First-principles data

Q: What does BEEF-vdW give for NiPt2Lu in P4/mmm?
A: The magnetization M is 0.11 μB per atom.

Q: What does SevenNet-0 (machine-learned potential) give for MoMgN2 in R-3m?
A: The elastic stiffness coefficient c44 is 103.0 GPa, the ν_VRH is 0.368, the polycrystalline longitudinal elastic wave velocity vl is 8.445 km s⁻¹, the transverse sound velocity vt of the polycrystalline aggregate is 3.855 km s⁻¹ and the θD from the mean sound velocity is 601.9 K.

Task: estimate the PBEsol result for InSn4AuSb4 in P2 (under 4.5 GPa).
Answer: volume 24.8 Å^3/atom

Task: estimate the HSE06 result for Zn2HgSeTe2 in P3m1.
Answer: theoretical lowest direct band-gap energy E_dir 0.645 eV

Task: estimate the PBEsol result for YIrF6 in R-3.
Answer: ρ 4.970 g cm⁻³, mean nearest-neighbour (NN) spacing 2.016 Å and average distance from the Y site to its 6 nearest neighbors 2.159 Å

Task: estimate the PBEsol result for IrKTe2 in P-3m1.
Answer: lowest zone-center optical phonon frequency (negative if imaginary) 89.88 cm⁻¹

Task: estimate the rVV10 result for ZnAs2Te in R3m (remark: doubtful).
Answer: electron band mass 0.19 m_e

Task: estimate the rev-vdW-DF2 result for C2N2Te3 in Pnma.
Answer: electron band mass 0.62 m_e

Q: What does r²SCAN give for In2Y7Se3 in C2/m ((001) biaxial strain, ε = -1.5%) (remark: doubtful: the average over energy may be far from the value at the Fermi level itself, and can even change the other way)?
A: The density of states N(E) averaged over approximately EF ± 0.4 eV is 0.761 states/eV per atom.

Q: What does N12 give for TaW3S8 in P-6m2 (remark: doubtful)?
A: The density of states N(E) averaged over approximately EF ± 0.4 eV is 0.186 states/eV per atom.

Q: What does HSE06 give for Ga2Au2Sr in P4/nmm (under 3 GPa)?
A: The theoretical band gap Eg is 0.00 eV.

Task: estimate the HSE06+D3(BJ) result for C3H3N7Se3 in P-1 (remark: doubtful: it includes the strain energy of another functional's geometry).
Answer: formation energy from the elements 0.38 eV per atom

Task: estimate the r²SCAN result for Zn3PrBi2 in P-3m1 (+2.4% biaxial strain in the (0001) plane).
Answer: theoretical band gap Eg 0.00 eV

Task: estimate the r²SCAN result for SrSiVSbO8 in P3 (remark: doubtful).
Answer: electron band mass 5.53 m_e

Q: What does PBEsol give for PbZnSSe in P2/m?
A: The volume is 22.5 Å^3/atom.

Task: estimate the PBEsol result for rutile NiF2.
Answer: volume 10.9 Å^3/atom
Experimentally, NiF2 (P42/mnm) has a volume of 11.11 Å³/atom (diffraction).

Task: estimate the rev-vdW-DF2 result for Fe4STe3 in P4mm ((001) biaxial strain, ε = +1.5%).
Answer: ΔE vs. the undeformed cell 3.940 meV atom⁻¹ and avg. in-plane stress (+ = tension) 2.011 GPa

Task: estimate the PET-OMat-S (machine-learned potential) result for alpha-PbO2 in Pbcn (at 6 GPa).
Answer: volume 13.6 Å^3/atom
In experiments on PbO2 (Pbcn) at ambient pressure, the volume is 13.49 Å³/atom (diffraction).

Q: What does r2SCAN-L give for CuIr in I41/amd?
A: The density of states N(E) averaged over approximately EF ± 0.2 eV is 0.974 states/eV per atom and the mean carrier speed at the Fermi energy is 2.835 10⁵ m/s.

Task: estimate the HSE06 result for CuAg7 in C2/m.
Answer: volume 17.1 Å^3/atom

Task: estimate the r²SCAN result for LaPtIn4Ga2 in P4/mmm (-1.5% biaxial strain in the (001) plane).
Answer: density of states N(E) averaged over approximately EF ± 0.2 eV 0.254 states/eV per atom, ΔE vs. the undeformed cell 3.634 meV atom⁻¹ and avg. in-plane stress (+ = tension) -1.728 GPa

Q: What does BEEF-vdW give for Sn2Te2Se in Cmc21 (-2.25% [100] uniaxial strain, lateral dimensions fixed)?
A: The density of states N(E) averaged over approximately EF ± 0.2 eV is 0.476 states/eV per atom.

Q: What does r²SCAN give for Al4Ga2N3As3 in Cm?
A: The volume is 16.1 Å^3/atom.

Task: estimate the HISS result for WCo4 in I4/m.
Answer: density of states N(E) averaged over approximately EF ± 0.2 eV 0.225 states/eV per atom, spin polarization P close to the Fermi level -49.01 % and largest local spin magnetic moment μ_spin 1.688 μ_B